First-principles data

HSE06@PBE predicts that Br substituting for Cl (next to 4 Bi, 4 Cl, 4 F and 1 Na) in NaBiF2Cl2 in P4mm (1 in 8) has a calculated widest gap in the density of states around E_F of 3.817 eV and a calculated energy of the lowest unoccupied state relative to the highest occupied state of 3.817 eV.

revTPSS gives In3AlO6 in R3 a calculated widest gap in the density of states around E_F of 1.577 eV and a calculated energy of the lowest unoccupied state relative to the highest occupied state of 1.577 eV.

Experimentally, undoped BN (phase not stated) has a band gap of 6.4 eV (300 K, indirect). HSE06 gives a mercury-for-boron substitution in wurtzite BN (1 in every 18 substituted) a calculated widest gap in the density of states around E_F of 4.992 eV, a calculated energy of the lowest unoccupied state relative to the highest occupied state of 0.000 eV, a total spin magnetic moment of the cell of 1 Bohr magnetons and a largest single-site spin moment (m_max) of 0.173 Bohr magnetons.

In experiments on undoped CuAlTe2 (I-42d), the band gap is 2.06 eV (approximate). PBEsol gives Ga substituting for Al in CuAlTe2 in I-42d (1 in 8) a calculated widest gap in the density of states around E_F of 0.894 eV and a calculated energy of the lowest unoccupied state relative to the highest occupied state of 0.894 eV.

Experimentally, GaTe0.5Se0.5 (alloy, monoclinic, C2/m) has a band gap of 1.8 eV (nanostructure, photoluminescence). TASK gives a neutral tellurium-site vacancy in Ga2TeSe in P63mc (32-atom simulation cell) a calculated widest gap in the density of states around E_F of 0.421 eV and a calculated energy of the lowest unoccupied state relative to the highest occupied state of 0.421 eV.

HSE06 predicts that a neutral magnesium antisite on the cadmium site in Mg2CdZnO4 in P3m1 (32-atom simulation cell) has a calculated widest gap in the density of states around E_F of 2.900 eV and a calculated energy of the lowest unoccupied state relative to the highest occupied state of 2.900 eV.

HSE06 predicts that a two-dimensional (2D) nanosheet of Ga4TeSeS2 has a calculated widest gap in the density of states around E_F of 2.331 eV and a calculated energy of the lowest unoccupied state relative to the highest occupied state of 2.331 eV.

HSE06@PBE gives a neutral oxygen-site vacancy (site 2 of 6) in La3YO6 in P3m1 (30-atom simulation cell) a calculated widest gap in the density of states around E_F of 4.075 eV and a calculated energy of the lowest unoccupied state relative to the highest occupied state of 1.483 eV.

HSE06@PBE predicts that a neutral germanium-site vacancy in Ge3Si3N8 in P-6 (42-atom simulation cell) has a calculated widest gap in the density of states around E_F of 2.425 eV, a calculated energy of the lowest unoccupied state relative to the highest occupied state of 0.941 eV, a total spin magnetic moment of the cell of 4 Bohr magnetons and a largest single-site spin moment (m_max) of 0.344 Bohr magnetons.

r2SCAN0 gives a neutral antimony-site vacancy in FeSbO4 in Cmmm (24-atom simulation cell) a calculated widest gap in the density of states around E_F of 0.538 eV and a calculated energy of the lowest unoccupied state relative to the highest occupied state of 0.000 eV.

HSE06@PBE gives Mg4Se3Te in Cm a calculated widest gap in the density of states around E_F of 2.810 eV and a calculated energy of the lowest unoccupied state relative to the highest occupied state of 2.810 eV.

r2SCAN+D4 gives InSbSTe2 in R3m a calculated widest gap in the density of states around E_F of 0.471 eV and a calculated energy of the lowest unoccupied state relative to the highest occupied state of 0.471 eV.

PBE0@PBE gives HfZrO4 in P-4m2 a calculated widest gap in the density of states around E_F of 6.989 eV and a calculated energy of the lowest unoccupied state relative to the highest occupied state of 6.989 eV.

r2SCAN gives a gallium-for-silicon substitution (site 1 of 3) in Si3GeO8 in P1 (1 in every 6 substituted) a calculated widest gap in the density of states around E_F of 5.009 eV and a calculated energy of the lowest unoccupied state relative to the highest occupied state of 0.000 eV.

Measurements on undoped CdTe (zinc blende, F-43m) find a band gap of 1.5 eV. PBE0@PBE predicts that a neutral cadmium self-interstitial in CdTe (32-atom simulation cell) (remark: doubtful) has a calculated widest gap in the density of states around E_F of 0.943 eV.

HSE06@PBE gives a nitrogen-for-oxygen substitution (site 2 of 3) in HfSi3O8 in C2/m (12.5% N substitution) a calculated widest gap in the density of states around E_F of 2.394 eV, a calculated energy of the lowest unoccupied state relative to the highest occupied state of 2.310 eV, a total spin magnetic moment of the cell of 1 Bohr magnetons and a largest single-site spin moment (m_max) of 0.275 Bohr magnetons.

PBE gives Na3H6VO7 in R3 a calculated widest gap in the density of states around E_F of 3.906 eV and a calculated energy of the lowest unoccupied state relative to the highest occupied state of 3.906 eV.

PBEsol predicts that Zn substituting for Al (next to 4 As) in Ga2Al2SbAs3 in C2 (1 in 12) has a calculated widest gap in the density of states around E_F of 0.306 eV and a calculated energy of the lowest unoccupied state relative to the highest occupied state of 0.000 eV.

HSE06@PBE predicts that a neutral sulfur-site vacancy (site 5 of 6) in W2MoS6 in Cm (36-atom simulation cell) has a calculated widest gap in the density of states around E_F of 1.028 eV and a calculated energy of the lowest unoccupied state relative to the highest occupied state of 1.028 eV.

Experiment gives undoped KO3Cl (P21/m) a band gap of 8.0 eV (reflection and photoemission yield spectra). HSE06@PBE gives a fluorine-for-chlorine substitution in monoclinic KO3Cl (1 in every 8 substituted) a calculated widest gap in the density of states around E_F of 4.433 eV and a calculated energy of the lowest unoccupied state relative to the highest occupied state of 4.433 eV.

PBE gives Mg2TiSiO6 in R3 a calculated widest gap in the density of states around E_F of 3.362 eV and a calculated energy of the lowest unoccupied state relative to the highest occupied state of 3.362 eV.

HSE06@PBE gives a neutral selenium-site vacancy (site 4 of 7) in W4Se7Te in Pm (24-atom simulation cell) a calculated widest gap in the density of states around E_F of 0.981 eV and a calculated energy of the lowest unoccupied state relative to the highest occupied state of 0.981 eV.

PBEsol+D3 gives Al2AsSb in P3m1 a calculated widest gap in the density of states around E_F of 0.283 eV and a calculated energy of the lowest unoccupied state relative to the highest occupied state of 0.283 eV.

HSE06@PBE gives a neutral selenium-site vacancy (site 2 of 3) in Pd2TeSe3 in P21 (24-atom simulation cell) a calculated widest gap in the density of states around E_F of 0.681 eV and a calculated energy of the lowest unoccupied state relative to the highest occupied state of 0.681 eV.

In the lab, undoped SiC (4H, P63mc) shows a band gap of 3.1 eV (298 K). optB88-vdW predicts that an aluminum-for-silicon substitution (site 1 of 2) in 4H-SiC (1 in every 16 substituted) has a calculated widest gap in the density of states around E_F of 2.208 eV and a calculated energy of the lowest unoccupied state relative to the highest occupied state of 0.000 eV.

PBE+D3(BJ) predicts that a neutral Al-on-Ga antisite in Cu2AlGaS4 in I-4 (32-atom cell) has a calculated widest gap in the density of states around E_F of 1.342 eV and a calculated energy of the lowest unoccupied state relative to the highest occupied state of 1.342 eV.

optB88-vdW predicts that Ga8TeSe7 in P3m1 has a calculated widest gap in the density of states around E_F of 0.449 eV and a calculated energy of the lowest unoccupied state relative to the highest occupied state of 0.449 eV.

LDA gives InAl3O6 in R3 a calculated widest gap in the density of states around E_F of 3.422 eV and a calculated energy of the lowest unoccupied state relative to the highest occupied state of 3.422 eV.

Measurements on undoped HfO2 (monoclinic, P21/c) find a band gap of 5.7 eV. optB86b-vdW predicts that a phosphorus-for-oxygen substitution (3-fold site) in monoclinic HfO2 (1 in every 16 substituted) has a calculated widest gap in the density of states around E_F of 1.735 eV and a calculated energy of the lowest unoccupied state relative to the highest occupied state of 0.614 eV.

In experiments on MgGeN2 (Pna21), the band gap is 4.28 eV (film, optical transmittance). PBE gives a neutral nitrogen-site vacancy in MgGeN2 in R-3m (28-atom simulation cell) a calculated widest gap in the density of states around E_F of 1.477 eV and a calculated energy of the lowest unoccupied state relative to the highest occupied state of 0.000 eV.

PBE predicts that TaNbV2O10 in P4 has a calculated widest gap in the density of states around E_F of 1.672 eV and a calculated energy of the lowest unoccupied state relative to the highest occupied state of 1.672 eV.

HSE06 predicts that Al5P4As in R3m has a calculated widest gap in the density of states around E_F of 1.989 eV and a calculated energy of the lowest unoccupied state relative to the highest occupied state of 1.989 eV.